{"formula": "ZnCoNbSc", "sg": "No. 99", "xc": "DFT-PBEsol", "volume per atom [Å^3/atom]": 15.4}
{"formula": "NbY3O7", "sg": "No. 63", "case": "+2.4% biaxial strain in the (001) plane", "xc": "r2SCAN+D3(BJ)", "volume per atom [Å^3/atom]": 13.4}
{"formula": "ordered Ag2Cd0.5Hg0.5Br4", "sg": "No. 38", "xc": "GFN1-xTB (tight binding)", "volume per atom [Å^3/atom]": 33.6}
{"formula": "BiLa2As", "sg": "No. 123", "case": "at 1 GPa", "xc": "PET-MAD-S 1.6 (machine-learned potential)", "volume per atom [Å^3/atom]": 32.2}
{"formula": "Al4GaInP2As4", "sg": "No. 12", "xc": "PET-OMat-S (machine-learned potential)", "volume per atom [Å^3/atom]": 18.8}
{"formula": "wolframite-type MgWO4", "sg": "P2/c", "case": "-0.5% biaxial strain in the (001) plane", "xc": "SevenNet-0 (machine-learned potential)", "volume per atom [Å^3/atom]": 11.4, "observed": "unstrained MgWO4 (P2/c): volume = 10.98 Å³/atom (diffraction)"}
{"formula": "MgPt6Ga", "sg": "P4/mmm", "xc": "MACE-MPA-0 (machine-learned potential)", "volume per atom [Å^3/atom]": 15.4}
{"formula": "CuNpSbO", "sg": "No. 129", "xc": "MACE-MPA-0 (machine-learned potential)", "volume per atom [Å^3/atom]": 18.4}
{"formula": "Mo3S4Te2", "sg": "P3m1", "case": "-1% biaxial strain in the (0001) plane", "xc": "rev-vdW-DF2", "volume per atom [Å^3/atom]": 20.4}
{"formula": "RhCo4Ir3", "sg": "No. 99", "xc": "DFT-r2SCAN", "volume per atom [Å^3/atom]": 12.6}
{"formula": "Ni7Rh", "sg": "No. 225", "xc": "DFT-r2SCAN", "volume per atom [Å^3/atom]": 11.1}
{"formula": "LaAuO2", "sg": "Pnnm", "case": "+1% biaxial strain in the (010) plane", "xc": "DFT-r2SCAN", "volume per atom [Å^3/atom]": 17.2}
{"formula": "CdCsAs3O6", "sg": "No. 146", "xc": "DFT (LDA)", "volume per atom [Å^3/atom]": 18.0}
{"formula": "ZnCdMgS3", "sg": "No. 186", "xc": "DFT-r2SCAN", "volume per atom [Å^3/atom]": 22.5}
{"formula": "Cr2NiAu", "sg": "P4/mmm", "xc": "DFT-PBEsol", "volume per atom [Å^3/atom]": 12.8}
{"formula": "ordered Cd0.625Hg0.375S", "sg": "No. 156", "case": "+1.6% biaxial strain in the (11-20) plane", "xc": "DFT-PBEsol", "volume per atom [Å^3/atom]": 25.4}
{"formula": "MgBeZn4S6", "sg": "Cm", "xc": "DFT-HSE06", "volume per atom [Å^3/atom]": 19.3}
{"formula": "LiPt2", "sg": "No. 227", "xc": "PET-OMAD-S (machine-learned potential)", "volume per atom [Å^3/atom]": 16.5, "observed": "volume = 18.29 Å³/atom (diffraction)"}
{"formula": "Be2Zn3Se3Te2", "sg": "R3m", "case": "at 1 GPa", "xc": "DFT-PBEsol", "volume per atom [Å^3/atom]": 22.0}
{"formula": "C28H14F2N4", "sg": "P-1", "xc": "r2SCAN+D3(BJ)", "volume per atom [Å^3/atom]": 10.5}
{"formula": "ScP", "sg": "P63/mmc", "xc": "DFT-PBEsol", "volume per atom [Å^3/atom]": 18.8, "observed": "ScP (Fm-3m): volume = 18.74 Å³/atom (diffraction)"}
{"formula": "ordered NaMg0.5Hg0.5F3", "sg": "No. 146", "case": "R3 order with 46% unlike pairs", "xc": "PET-MAD-S 1.6 (machine-learned potential)", "volume per atom [Å^3/atom]": 13.5}
{"formula": "Sc2Ba2O5", "sg": "No. 55", "case": "at 2 GPa", "xc": "DFT-r2SCAN", "volume per atom [Å^3/atom]": 15.4}
{"formula": "V5MgO12", "sg": "No. 5", "case": "-2% uniaxial strain along [100]", "xc": "MACE-MPA-0 (machine-learned potential)", "volume per atom [Å^3/atom]": 14.2}
{"formula": "orthorhombic inverse perovskite Sr3SiO", "xc": "MACE-MPA-0 (machine-learned potential)", "volume per atom [Å^3/atom]": 25.6, "observed": "volume = 25.54 Å³/atom (diffraction)"}
{"formula": "Ca2ZnO3", "sg": "P-3m1", "xc": "DFT-r2SCAN", "volume per atom [Å^3/atom]": 12.3}
{"formula": "BiNa2Cs", "sg": "No. 59", "xc": "DFT-r2SCAN", "volume per atom [Å^3/atom]": 41.0}
{"formula": "Ta2NiSe6", "sg": "No. 12", "xc": "r2SCAN+rVV10", "volume per atom [Å^3/atom]": 21.8}
{"formula": "ordered Sn0.5Ge2.5Pb", "sg": "No. 25", "case": "-1.5% uniaxial strain along [001]", "xc": "MACE-MPA-0 (machine-learned potential)", "volume per atom [Å^3/atom]": 28.9}
{"formula": "Te2PtS6", "sg": "No. 12", "case": "+1.5% uniaxial strain along [010]", "xc": "optPBE-vdW", "volume per atom [Å^3/atom]": 24.7}
{"formula": "In4AgNi2", "sg": "No. 166", "xc": "DFT-HSE06", "volume per atom [Å^3/atom]": 20.0}
{"formula": "HgSn2Cd2Te5", "sg": "No. 2", "case": "P-1 order with 44% unlike pairs", "xc": "DFT-PBEsol", "volume per atom [Å^3/atom]": 28.4}